According to HSE06@PBE, K₂CdF₂Br₂ (space group P4/mmm, No. 123) (lattice fixed to that of K₂CdF₂I₂) has a computed bandgap of 4.47 eV.
At the DFT (LDA) level, HfMoCN (space group R3m, No. 160) (lattice fixed to that of TiMoCN) shows a computed bandgap of 0.00 eV.
At the HSEsol level, ReSSe (space group P3̄m1, No. 164) shows a computed bandgap of 0.00 eV. Experimentally, ReSSe (alloy, P-1) has an optical gap of 1.39 eV (exciton peak in optical absorption).
According to HSE06@PBE, alumotantite (AlTaO₄) (-2% [010] uniaxial strain) has a computed bandgap of 5.27 eV.
According to DFT (PBEsol), a nanosheet of ordered GaTe₀.₂₅Se₀.₂₅S₀.₅ (ε_biax = +4% in plane) has a computed bandgap of 1.23 eV.
According to DFT (r2SCAN), WGeSi (space group Cmcm, No. 63) (ε_biax = +2% in the (010) plane) has a computed bandgap of 0.00 eV.
According to HSE06@PBE, ordered Na₀.₅Li₀.₅NbO₃ (space group Cmmm, No. 65) has a computed bandgap of 3.55 eV.
According to PBE0, Al2ScInN4 (space group P2/m) has a computed bandgap of 3.76 eV.
At the DFT (LDA) level, ordered KCl₀.₇₅Br₀.₂₅ (space group Pmmm, No. 47) (ε_biax = +2.4% in the (010) plane, all other strains zero) shows a computed bandgap of 4.30 eV.
At the PBE0 level, spinel Sn3N4 (space group Fd-3m) shows a computed bandgap of 2.34 eV. As measured, it has a band gap of 1.55 eV (γ, spinel).
According to hybrid DFT (HSE06), a nanosheet of BiSbSe₃ (ε_biax = -2% in plane) (remark: doubtful: the step to a band edge, which was taken from another method's bands, may not hold here) has a computed bandgap of 1.19 eV.
According to HSEsol, ordered Na₀.₅Li₀.₅Se (space group P6₃/mmc, No. 194) (lattice fixed to that of NaLiS₂) has a computed bandgap of 1.30 eV.
At the DFT (r2SCAN) level, anatase-type SnO₂ (space group I4₁/amd, No. 141) shows a computed bandgap of 2.29 eV. In experiments on SnO2 (P42/mnm), the band gap is 3.6 eV (300 K, optical).
According to GW (G₀W₀@PBEsol), Mg₂HfGeO₆ (space group R3, No. 146) has a computed bandgap of 5.73 eV.
At the PBE0@PBE level, Mg₆S₅Se (space group P3m1, No. 156) (ε_biax = -2% in the (101̄0) plane) shows a computed bandgap of 4.47 eV.
At the DFT (PBE) level, Mg6SeTe5 (space group P3m1) (+5.4% shear strain between [1-100] and [0001]) shows a computed bandgap of 1.96 eV.
At the HSE06@PBE level, BiSbTe3 (space group P3m1) (at 2 GPa) shows a computed bandgap of 0.36 eV.
At the vdW-DF-cx level, Ta₂VC₃ (space group P6̄, No. 174) (lattice fixed to that of Ta₂VN₃) shows a computed bandgap of 0.00 eV.
According to GW (G₀W₀@PBE), BaCa2S3 (space group P-3m1) has a computed bandgap of 3.44 eV.
At the RPBE level, Co3NiSi8 (space group Cmmm) (at 8 GPa) shows a computed bandgap of 0.00 eV.
At the PBE0+D3(BJ)-ATM level, Ba3SnTi2O9 (space group P4/mmm) (+1% biaxial strain in the (100) plane) shows a computed bandgap of 3.89 eV.
According to DFT (PBE), PtNiGe₂ (space group Pmc2₁, No. 26) (-1% [001] uniaxial strain) has a computed bandgap of 0.00 eV.
At the HSE06@PBE level, cubic CsTlCl₃ (space group Fm3̄m, No. 225) shows a computed bandgap of 1.00 eV. In experiments on CsTlCl3 (perovskite), the optical gap is 2.5 eV (approximate value).
According to DFT (PBE), 1T-PtSe₂ (ε_biax = +3% in the (0001) plane) has a computed bandgap of 0.00 eV. As measured, PtSe2 (1T, P-3m1) has a band gap of 0.62 eV (film, bilayer, scanning tunneling spectroscopy).
According to DFT (PBE), ZrW₂TaSi₄ (space group Pm, No. 6) has a computed bandgap of 0.00 eV.
At the optB88-vdW level, Cd2Sn2S3Se (space group Cm) (at 6 GPa) shows a computed bandgap of 0.00 eV.
According to GW (G₀W₀@PBE), AlYO₃ (space group P3m1, No. 156) (at p = 2 GPa) has a computed bandgap of 4.57 eV.
According to rSCAN, GaAlPBi (space group Pmm2) has a computed bandgap of 0.00 eV.
According to GW (G₀W₀@PBEsol), wurtzite AlSb (ε_biax = +1% in the (112̄0) plane, all other strains zero) has a computed bandgap of 1.44 eV. Experimentally, unstrained AlSb (phase not stated) has a band gap of 1.68 eV (4 K, indirect).
According to HSE06@PBE, LiBGeO4 (space group I-4) (+1.2% biaxial strain in the (001) plane) has a computed bandgap of 6.63 eV.
At the DFT (PBEsol) level, a nanosheet of GaSBr shows a computed bandgap of 1.42 eV.
According to DFT (r2SCAN), hexagonal-diamond Ge (space group P63/mmc) (started as lonsdaleite) (remark: doubtful: so small a gap may close between the k-points) has a computed bandgap of 0.10 eV.